Computed values

When Ba$_{2}$Zn(PO$_{4}$)$_{2}$ (space group C2/m) is calculated with HSE06, the calculated smallest valence-to-conduction band separation at the same k-point is 5.70 eV and the calculated band gap in the presence of spin-orbit coupling is 5.43 eV.
When LiGeTaO$_{5}$ (space group C2/c) is calculated with HSE06, the calculated smallest valence-to-conduction band separation at the same k-point is 5.52 eV, the ρ is 5.63 g cm⁻³ and the formation energy with respect to competing phases is -19 meV/atom.
We ran HSE06 on CoHF$_{3}$ (space group P2$_{1}$/c) and found that its calculated smallest valence-to-conduction band separation at the same k-point is 5.17 eV.
When GeSb$_{4}$S$_{8}$ (space group F-43m) is calculated with HSE06, the calculated smallest valence-to-conduction band separation at the same k-point is 1.91 eV and the calculated band gap in the presence of spin-orbit coupling is 1.39 eV.
When CdCN$_{2}$ (space group R-3m) is calculated with HSE06, the calculated smallest valence-to-conduction band separation at the same k-point is 3.70 eV.
When CuAlGeS$_{4}$ (space group I-4) is calculated with HSE06, the calculated smallest valence-to-conduction band separation at the same k-point is 3.16 eV and the calculated band gap in the presence of spin-orbit coupling is 2.94 eV.
We ran HSE06 on MgGeAs$_{2}$ (space group I-42d) and found that its calculated smallest valence-to-conduction band separation at the same k-point is 1.51 eV and its calculated band gap in the presence of spin-orbit coupling is 1.45 eV.
We ran HSE06 on BiBO$_{3}$ (space group P2$_{1}$/c) and found that its calculated smallest valence-to-conduction band separation at the same k-point is 4.43 eV.
We ran HSE06 on NaV$_{3}$O$_{7}$ (space group Pnma) and found that its calculated smallest valence-to-conduction band separation at the same k-point is 2.56 eV, its ρ is 3.27 g cm⁻³ and its formation energy with respect to competing phases is 9 meV/atom.
When Fe$_{2}$Mo$_{3}$O$_{8}$ (space group P6$_{3}$mc) is calculated with r2SCAN+U, the calculated smallest valence-to-conduction band separation at the same k-point is 1.58 eV. Experiment gives Fe2Mo3O8 (P63mc) a band gap of 1.0 eV (polar hexagonal A2Mo3O8 (kamiokite type), single crystal, optical transmittance).
When Rb$_{2}$CdGeSe$_{4}$ (space group Fddd) is calculated with HSE06, the calculated smallest valence-to-conduction band separation at the same k-point is 2.97 eV and the calculated band gap in the presence of spin-orbit coupling is 2.93 eV.
We ran HSE06 on RbSrCl3 (space group R-3) and found that its calculated smallest valence-to-conduction band separation at the same k-point is 6.57 eV, its calculated band gap in the presence of spin-orbit coupling is 6.54 eV, its ρ is 2.52 g cm⁻³ and its formation energy with respect to competing phases is 9 meV/atom.
When GdBiSe$_{3}$ (space group R3m) is calculated with HSE06, the calculated smallest valence-to-conduction band separation at the same k-point is 1.72 eV and the calculated band gap in the presence of spin-orbit coupling is 0.97 eV.
When SrCaSn (space group Pnma) is calculated with HSE06, the calculated smallest valence-to-conduction band separation at the same k-point is 0.68 eV and the calculated band gap in the presence of spin-orbit coupling is 0.64 eV.
We ran HSE06 on GaSiTe (space group R-3m) and found that its calculated smallest valence-to-conduction band separation at the same k-point is 1.72 eV and its calculated band gap in the presence of spin-orbit coupling is 1.29 eV.
When Sc$_{2}$CS (space group R-3m) is calculated with HSE06, the calculated smallest valence-to-conduction band separation at the same k-point is 1.12 eV.